Crystal  Space group  Case  Method  Remark  Result  experiment
beta-GaS  P63/mmc  -  r2SCAN+D3(BJ)  without LO-TO splitting  highest optical phonon frequency at Γ 370 cm⁻¹  highest zone-centre phonon = 360 cm⁻¹ (hexagonal layered, 300 K, Raman spectroscopy)
SrAu2Ge2  I4/mmm  -  PBEsol  -  mean atomic volume 21.6 Å^3/atom  volume = 21.05 Å³/atom (diffraction)
L12 CrPd3  Pm-3m  -1.5% uniaxial strain along [001]  HSE06  -  theoretical band gap Eg 0.00 eV  -
Rb3Al2GaBi3H3  R3  -  GW (G₀W₀@r2SCAN)  -  theoretical band gap Eg 1.05 eV  -
PdAs2  Pa-3  -  PBEsol  -  ΔEf -0.36 eV/atom  -
K2NaLiSSe  Pmm2  +1% biaxial strain in the (100) plane, other dimensions held  PBEsol  -  strain energy Es 0.929 meV/atom; ⟨σ∥⟩ (tension positive) 0.586 GPa  -
Au2CuSiTe4  I-4  -  r2SCAN+D3(BJ)-ATM+SOC  doubtful: it includes the strain energy of another functional's geometry  ΔEf -0.04 eV/atom  -
Sc3AgIn2  P4/mmm  -  HSE06  -  B0 76 GPa  -
Ga2AlB2N5  Imm2  at 4 GPa  r2SCAN+rVV10  -  lowest zone-center optical phonon frequency (negative if imaginary) 157.2 cm⁻¹  -
Al  P-62m  -  LAK  doubtful: the k-mesh, or the interpolation on it, may be too coarse  electronic density of states near the Fermi level (within about 0.2 eV) 0.391 states/eV per atom  -
BaSe3  P-42_1m  -  HSE06  -  theoretical direct gap Eg,dir 2.016 eV  smallest direct gap = 1.7 eV (powder, optical absorption edge)
Sr2Cu2CdO2Se2  I4/mmm  -  r²SCAN  -  theoretical band gap Eg 0.48 eV  -